When BaIn2O4 (space group #14) (with r2SCAN cell and atomic positions) is calculated with G0W0 from HSE06, the theoretical least direct gap is 3.49 eV. As measured, it has a band gap of 2.8 eV (monoclinic, powder, diffuse reflectance).

We ran RPBE on Zn2In2S5 (space group #160) and found that its volume is 24.1 Å³ per atom. Measurements on it find a volume of 22.00 Å³/atom (diffraction).

When rock-salt TmTe (space group #225) (4f electrons not frozen in the core) is calculated with revPBE, the formation energy is -1.53 eV per atom.

When KEuGeS4 (space group #4) is calculated with optB88-vdW, the spin moment of Eu is 6.40 μB.

We ran LDA on AlB2-type MnB2 (space group P6/mmm) and found that its formation energy is -0.28 eV per atom. In experiments on it, the formation enthalpy is -63.3 kJ/mol (298 K, solution calorimetry).

We ran HSE06 on full-Heusler Ni2VSn and found that its volume is 13.8 Å³ per atom. As measured, it has a volume of 13.74 Å³/atom (diffraction).

We ran BEEF-vdW on galaxite (MnAl2O4) and found that its bulk modulus is 176 GPa. Experimentally, it has a bulk modulus of 200 GPa (single crystal, Brillouin scattering).

We ran BLYP on Ni3P (space group I-4) and found that its isotropic shear modulus is 37.8 GPa, its isotropic Young's modulus is 105 GPa, its isotropic Poisson's ratio is 0.394, its elastic constant C11 is 201 GPa, its elastic constant C12 is 150 GPa and its elastic constant C13 is 144 GPa.

When Lu5Sn3 (space group #193) is calculated with OFR2, the lattice constant a is 8.655 Å and the lattice constant c is 6.308 Å.

When Ba3Bi2TeO9 (space group #165) is calculated with AM05, the theoretical least direct gap is 2.26 eV.

We ran HSE06+D3 on ScAlO3 perovskite (space group Pnma) and found that its lattice constant a is 5.181 Å, its lattice constant b is 7.131 Å and its lattice constant c is 4.884 Å. In experiments on it, a = 5.232, b = 7.205, c = 4.937 Å (283 K, diffraction, on the paper's own axes).

We ran r2SCAN+U on Ca3Fe2Si3O12 (space group #230) and found that its volume is 11.0 Å³ per atom. When it is measured, the volume is 10.95 Å³/atom (200 K, diffraction).

We ran AM05 on hP12-WB2 (space group P63/mmc) and found that its lattice constant a is 2.998 Å and its lattice constant c is 13.902 Å. As measured, it has a = 2.983, c = 13.879 Å (hexagonal).

When tetragonal Ru2Ge3 (with r2SCAN cell and atomic positions) is calculated with HSE06 with spin-orbit coupling, the theoretical band gap is 0.77 eV. When it is measured, the band gap is 0.34 eV (tetragonal high-temperature phase, high-temperature phase, gap derived from resistivity, resistivity vs temperature).

When FeAl (space group #221) is calculated with HSE06+D3, the spin moment of Fe is 2.73 μB. Experiment gives it an ordered moment of 0 μB (for Fe).

When GdFe3(BO3)4 (space group #155) is calculated with optB88-vdW, the formation energy is -2.31 eV per atom.

We ran LAK on cubic NbC and found that its TO phonon at Γ is 502 cm⁻¹. Measurements on it find a zone-centre TO phonon of 17 THz (zone-centre optical mode, TO and LO not distinguished).

We ran PBEsol on Ba(IO3)2·H2O (space group #15) and found that its lattice constant a is 13.140 Å, its lattice constant b is 7.952 Å, its lattice constant c is 8.928 Å and its cell angle β is 131.48 degrees. In experiments on it, b = 7.981 Å (single crystal, 295 K, single-crystal X-ray diffraction, on the paper's own axes).

We ran BLYP on Nb5Ga3 (space group I4/mcm) and found that its volume is 17.7 Å³ per atom. Measurements on it find a volume of 16.78 Å³/atom (diffraction).

When Rb5Li6B11O22 (space group C2) (on the r2SCAN structure) is calculated with G0W0 from r2SCAN, the theoretical band gap is 7.72 eV.

We ran rev-vdW-DF2 on Pb4V2O4(Se2O5)(SeO3)4 (space group #43) and found that its formation energy is -1.35 eV per atom.

We ran PBE0 on ZnWO4 (space group P2/c) (remark: the highest polar mode's) and found that its TO phonon at Γ is 888 cm⁻¹.

When MnPSe3 (space group #148) is calculated with HSEsol, the formation energy is -0.57 eV per atom.

When ZnCo2O4 (space group #227) is calculated with PBE (remark: without LO-TO splitting), the highest zone-center phonon is 673 cm⁻¹. In experiments on ZnCo2O4 (spinel, Fd-3m), the highest zone-centre phonon is 686.31 cm⁻¹ (A1g, Raman-active modes only, cation-disordered electrodeposited film).

We ran r2SCAN0 on Cu4O3 (space group #141) and found that its formation energy is -0.79 eV per atom.

When K2CuNbS4 (space group Fddd) is calculated with BEEF-vdW, the lattice constant a is 5.609 Å, the lattice constant b is 13.439 Å and the lattice constant c is 23.580 Å. In experiments on it, a = 5.585, b = 13.132, c = 23.126 Å (diffraction, on the paper's own axes).

When Ba4Ru3O10 (space group #64) is calculated with r2SCAN+D4, the volume is 14.7 Å³ per atom.

When α-Sn (space group #227) (with r2SCAN cell and atomic positions) is calculated with HISS, the theoretical band gap is 0.00 eV. Experiment gives it a band gap of 0.0 eV (α (gray tin), zero-gap).

When antiperovskite MgNi3C is calculated with r2SCAN0, the formation energy is 0.00 eV per atom.

We ran r2SCAN0 on Cs2SnP2Se6 (space group #14) (structure from r2SCAN with the rVV10 vdW correction) and found that its theoretical least direct gap is 3.60 eV. Experimentally, Cs2SnP2Se6 (P21/c) has a band gap of 2.06 eV (monoclinic).

When type-I clathrate Ba4Au3Ge20 is calculated with revPBE+D3, the volume is 23.3 Å³ per atom. In experiments on it, the volume is 23.32 Å³/atom (diffraction).

We ran BEEF-vdW on HoPO4 (space group I41/amd) and found that its lattice constant a is 6.956 Å and its lattice constant c is 6.054 Å. In the lab, it shows a = 6.882, c = 6.025 Å (tetragonal).